[WC] ordered Ga0.875Al0.125P0.75Sb0.25 (Pm, no. 6) (remark: doubtful: it includes the strain energy of another functional's geometry): ΔEf = -0.27 eV per atom
[GFN1-xTB (tight binding)] NiSi (Fm-3m, no. 225): atomic volume = 14.5 Å^3/atom [lab value: NiSi (Pnma): volume 12.10 Å³/atom (diffraction)]
[MACE-MPA-0 (machine-learned potential)] TaScO4 (I41/a, no. 88), applied [110]–[001] shear of +1.12%: ΔE vs. the undeformed cell = -0.219 meV per atom, shear stress σs = -0.546 GPa
[r2SCAN] ordered SnS0.5Se1.5, isolated sheet: directionally averaged hole effective mass (harmonic mean) = 0.369 m_e
[PBE+D3(BJ)] MoTaSe4 (P-6m2, no. 187): atomic volume = 20.5 Å^3/atom
[r2SCAN] HfPd2 (I4/mmm), +2.4% biaxial strain in the (001) plane: atomic volume = 17.2 Å^3/atom
[PBE] VTa2C3 (Immm, no. 71), -1.2% (001) biaxial strain: atomic volume = 10.4 Å^3/atom
[CHGNet 0.3.0 (machine-learned potential)] ordered Si0.25Ge0.75 (P3m1, no. 156), biaxially strained by +3% in the (0001) plane, cell otherwise fixed: ΔE vs. the undeformed cell = 13.49 meV per atom, average in-plane normal stress (+ tensile, − compressive) = 3.075 GPa
[mBJ] ordered Mg0.625Zn0.375S0.125Se0.875 (R3m, no. 160): calculated band-gap energy = 3.05 eV
[GFN1-xTB (tight binding)] In5GaN6 (P3m1, no. 156), +1.5% (11-20) biaxial strain: atomic volume = 16.8 Å^3/atom
[PBE0@PBE] Hf2PbBaO6 (Pmm2, no. 25): calculated Eg^dir = 5.700 eV
[PBEsol] ordered Ge0.5Si0.5O2 (P21, no. 4), at 4 GPa: me* = 0.51 m_e
[PBE] Na2Si2O5 (P4/mmm, no. 123), -0.5% (100) biaxial strain: ΔE vs. the undeformed cell = -0.035 meV per atom, average in-plane normal stress (+ tensile, − compressive) = 0.096 GPa
[PBE] ordered Hg0.5Zn0.5Se (P63mc, no. 186), ordered P3m1 structure with 50% unlike-atom pairs: ρ_calc = 6.498 g cm⁻³, mean NN distance = 2.549 angstrom
[PBE] InBP2 (R3m), -2.4% biaxial strain in the (0001) plane: DOS within ~0.2 eV of EF = 0.154 states/eV per atom, Fermi-surface average of vF = 3.922 10⁵ m/s, ΔE vs. the undeformed cell = 9.550 meV per atom, average in-plane normal stress (+ tensile, − compressive) = -3.160 GPa
[r²SCAN+rVV10] SnCdO2 (P4mm, no. 99), at 3 GPa: me* = 0.33 m_e
[WC] Sr2TiNbO6 (P4/mmm), -3% biaxial strain in the (001) plane: DOS within ~0.2 eV of EF = 0.191 states/eV per atom
[SevenNet-l3i5+D3(BJ) (machine-learned potential)] AuTeI (P21/c, no. 14), +3% (010) biaxial strain (remark: doubtful: it relaxed to a cell whose proportions differ from the given one's by over 8%): ΔE vs. the undeformed cell = 4.857 meV per atom, average in-plane normal stress (+ tensile, − compressive) = 0.836 GPa
[RPBE] ordered Hf0.4Zr0.6S2, isolated sheet, strained +2.4% along both in-plane axes: ionization energy = 6.52 eV
[PET-OMat-S (machine-learned potential)] CrHf3C2N2 (P4mm, no. 99): atomic volume = 11.6 Å^3/atom
[PET-OMAD-S (machine-learned potential)] CoNiAl2 (P4/mmm), +2.4% biaxial strain in the (100) plane: ΔE vs. the undeformed cell = 9.849 meV per atom, average in-plane normal stress (+ tensile, − compressive) = 5.686 GPa
[BLYP] HfZrVS6 (P3m1): magnetization M = 0.18 Bohr magnetons per atom
[PBE+U] CrBaB3O7 (Cmme, no. 67): a-axis length = 8.294 angstrom, b = 12.20 angstrom, c-axis lattice parameter = 4.664 angstrom
[PBEsol] ordered In0.2Ga0.8As0.4Sb0.6 (I-4m2, no. 119), +1.6% (001) biaxial strain: ε⊥ (normal to the (001) plane) = -1.605 %